Calculated properties

## CdS [P63mc]
DFT (LDA) results
mh* (harmonic average over directions): 0.251 m0
measured: CdS (phase not stated): hole mass = 0.8 m_e (weighted average)

## Ag2MnSiSSe3 [Cm]
hybrid DFT (HSE06) results
remark: doubtful
mh* (harmonic average over directions): 0.395 m0

## monoclinic TaO2 [P21/c]
DFT (PBEsol) results
electronic DOS in a window of about ±0.4 eV centered on the Fermi energy: 0.147 states/eV per atom

## MnTiSb2 [P-3m1], spins up-up-down
BLYP+SOC results
magnetization M: 0.28 Bohr magnetons per atom

## tetragonal Hf4NiP [P4/mcc]
SevenNet-0 (machine-learned potential) results
formation enthalpy: -0.65 eV per atom

## InGaB2P4 [P1]
DFT (r2SCAN) results
electron band mass: 0.26 m0

## monoclinic Cu3AsS3Se [Cm], biaxially strained by -1.5% in the (010) plane
MS-PBEl results
electronic DOS in a window of about ±0.2 eV centered on the Fermi energy: 0.100 states/eV per atom

## CH8N4O4Te [P-1], +1% biaxial strain in the (100) plane
rVV10 results
electron band mass: 1.04 m0

## rhombohedral Mn2CrGeS6 [R3], +1.5% uniaxial deformation along [0001]
SOGGA11 results
electronic DOS in a window of about ±0.2 eV centered on the Fermi energy: 0.471 states/eV per atom
spin polarization around the Fermi energy: -90.72 %
maximum site-projected spin moment: 2.441 μB

## monoclinic TiNi3 [P21/m]
PET-OMat-S (machine-learned potential) results
θD from the mean sound velocity: 456.2 K

## BaIn2O4 [R-3m]
r2SCAN+D3(BJ) results
bulk modulus: 100 GPa

## orthorhombic ScGeNO2 [Imma]
MACE-MPA-0 (machine-learned potential) results
volume: 10.3 Å^3/atom

## orthorhombic Ru6Ga5P [Immm]
PET-OMat-S (machine-learned potential) results
lowest zone-center optical phonon frequency (negative if imaginary): 48.04 cm-1

## ZrTaSe2Te2 [P-3m1], at 0.5 GPa
DFT (LDA) results
calculated band-gap energy: 0.00 eV

## monoclinic Ge [C2/m]
DFT (LDA) results
volume: 22.7 Å^3/atom
measured: Ge (Fd-3m): volume = 22.63 Å³/atom (diffraction)

## orthorhombic ScGa [Pnma]
MACE-MPA-0 (machine-learned potential) results
volume: 20.1 Å^3/atom
measured: ScGa (Cmcm): volume = 19.98 Å³/atom (diffraction)

## 3R-NbS2
optPBE-vdW results
electronic DOS in a window of about ±0.2 eV centered on the Fermi energy: 0.970 states/eV per atom
average electron speed at the Fermi level: 2.058 10⁵ m/s
G_VRH: 22.56 GPa
Hill Young's modulus EH: 57.91 GPa
stiffness matrix element C11: 164.9 GPa
stiffness matrix element C12: 62.61 GPa

## tetragonal LaY3Ag4O4 [I4mm], +2% (100) biaxial strain, out-of-plane dimension fixed
DFT (r2SCAN) results
electronic DOS in a window of about ±0.4 eV centered on the Fermi energy: 0.222 states/eV per atom
energy difference ΔE with respect to the unstrained lattice: 7.464 meV atom⁻¹
mean in-plane stress σ∥ (positive = tensile): 3.163 GPa

## rhombohedral BiNi2GaO6 [R3], biaxially strained by -1.2% in the (11-20) plane
hybrid DFT (HSE06) results
unit cell dimension a: 5.101 Å
c lattice constant: 13.81 Å
D_calc: 7.793 g/cm3
nearest-neighbor distance averaged over all atoms: 1.933 Å
minimum first-shell distance around Ni: 1.840 Å
distance from Ni to its farthest first-shell neighbor: 2.175 Å

## orthorhombic HgBr2 [Cmc21], under 3 GPa
rev-vdW-DF2 results
lowest zone-center optical phonon frequency (negative if imaginary): 25.52 cm-1

## trigonal NiCu10Al3 [P3m1], under 12 GPa
DFT (PBEsol) results
remark: doubtful
electronic DOS in a window of about ±0.4 eV centered on the Fermi energy: 0.385 states/eV per atom

## hexagonal LaCuGe [P-6m2], +1.5% (0001) biaxial strain, out-of-plane dimension fixed
MACE-MPA-0 (machine-learned potential) results
energy difference ΔE with respect to the unstrained lattice: 4.754 meV atom⁻¹
mean in-plane stress σ∥ (positive = tensile): 2.199 GPa

## Heusler Co2MnGa [Fm-3m], +3.6% biaxial strain in the (001) plane, other dimensions held
WC results
magnetization M: 1.04 Bohr magnetons per atom
measured: unstrained Co2MnGa (L21 full Heusler (Cu2MnAl type), Fm-3m): saturation moment per atom = 1.012 μB (magnetometry)

## tetragonal Ag5GaAs [P4/mmm]
PET-OMat-S (machine-learned potential) results
volume: 19.0 Å^3/atom

## tetragonal CrGeAl2 [I4/mmm], under 5 GPa
DFT (r2SCAN) results
volume: 14.2 Å^3/atom

## monoclinic Mg3Nb2O8 [C2/m]
DFT (PBEsol) results
lowest zone-center optical phonon frequency (negative if imaginary): 119.2 cm-1
average ε∞: 3.652
optical absorption threshold at 10 per micron: 4.862 eV
R at 589 nm: 13.08 %
refractive index at 589 nm: 2.133
imaginary refractive index (589 nm): 0.000

## monoclinic TiWPd2Si2 [P21/m]
DFT (r2SCAN) results
electronic DOS in a window of about ±0.4 eV centered on the Fermi energy: 0.527 states/eV per atom

## rhombohedral LiCoSi2O6 [R3]
hybrid DFT (HSE06) results
D_calc: 4.621 g/cm3
nearest-neighbor distance averaged over all atoms: 1.774 Å
unit cell dimension a: 4.666 Å
c lattice constant: 12.47 Å
average Co-site bond length (6 nearest neighbors): 1.877 Å

## hexagonal Ca3Sb2P [P-62m]
SCAN results
calculated band-gap energy: 0.00 eV

## tetragonal Gd2MoO2 [I4/mmm], -1% uniaxial deformation along [001]
DFT (PBEsol) results
electronic DOS in a window of about ±0.2 eV centered on the Fermi energy: 0.686 states/eV per atom
spin polarization around the Fermi energy: -78.18 %
maximum site-projected spin moment: 6.806 μB
energy difference ΔE with respect to the unstrained lattice: 0.221 meV atom⁻¹
tension-positive uniaxial stress: -0.590 GPa

## rhombohedral YTlSe2 [R-3m], lattice parameters set to ScTlSe2 values
mBJ results
calculated minimum direct band gap: 2.343 eV

## hexagonal CoB [P-6m2], lattice parameters set to RuB values
DFT (LDA) results
electronic DOS in a window of about ±0.2 eV centered on the Fermi energy: 0.766 states/eV per atom
average electron speed at the Fermi level: 2.494 10⁵ m/s
maximum site-projected spin moment: 0.000 μB